Experiment gives Na3Sb (hexagonal, P63/mmc) a band gap of 1.1 eV (n-type photocathode). At the HSE06 level, cubic Na3Sb [Fm-3m] shows a computed lowest direct band-gap energy E_dir of 1.126 eV.
According to r2SCAN, Ti2PtPdSi2 [Pmn21] (+1.2% uniaxial strain along [001]) has a mean atomic volume of 14.8 Å³ per atom.
At the r2SCAN level, A15 Ta3Si shows an average DOS within approximately ±0.2 eV of the Fermi level of 1.012 states/eV per atom, a GH of 82.49 GPa, a modulus of elasticity (Hill average) of 218.6 GPa, a c11 of 356.8 GPa, a c12 of 133.5 GPa and a c44 of 67.26 GPa.
Measurements on AlN (P63mc) find a band gap of 6.0 eV (hexagonal). At the GW (G0W0@PBE) level, aluminum nitride shows a computed lowest direct band-gap energy E_dir of 5.461 eV.
At the r2SCAN+rVV10 level, Ga3B3N5As [P3m1] (at 0.5 GPa) shows a volume strain εV of -0.363 %.
At the PBE level, Pd3Cd3Sb2 [Pm] shows an electronic DOS g(EF) of 0.394 states/eV per atom.
According to PBE, Sr2TiPbO6 [Amm2] has an E_form of -2.32 eV/atom.
At the PBEsol level, cubic perovskite CsCaBr3 [Pm-3m] shows a mean atomic volume of 36.0 Å³ per atom.
In experiments on HfAl3 (I4/mmm), the melting point is 1863 K (assessed phase diagram). According to r2SCAN, D023 HfAl3 [I4/mmm] has an average DOS within approximately ±0.2 eV of the Fermi level of 0.272 states/eV per atom and a melting temperature of 1811 K.
At the HSE06+D3(BJ) level, lutetium oxyselenide [P-3m1] shows a computed bandgap energy of 3.07 eV.
At the PBEsol level, magnesium orthosilicate [Fd-3m] (-2% biaxial strain in the (001) plane) shows a total energy per atom referenced to zero strain of 9.282 meV atom⁻¹ and an average in-plane stress (tensile positive) of -7.876 GPa.
According to PBEsol, vacancy-ordered double perovskite cesium hexachlorotellurate [Fm-3m] (+2% biaxial strain in the (001) plane, other dimensions held) has an effective mass of electrons of 0.66 m_e.
According to PBE0@PBE, an isolated sheet of hafnium diselenide has a computed bandgap energy of 1.90 eV.
According to MACE-MPA-0 (machine-learned potential), ScLuAl2O6 [I-42m] (remark: without LO-TO splitting) has a highest optical phonon frequency at Γ of 835 cm⁻¹.
At the LDA level, an isolated sheet of chromium trichloride (+1% biaxial strain in its plane) shows a conduction band minimum below the vacuum level of 4.95 eV.
At the r2SCAN level, an isolated sheet of indium(I) iodide shows a nearest-neighbor distance averaged over all atoms of 3.179 Å, a separation of the outermost nuclei along the surface normal of 3.584 Å, a length of lattice vector a of 4.895 Å and a mean In-site bond distance (CN = 5) of 3.424 Å.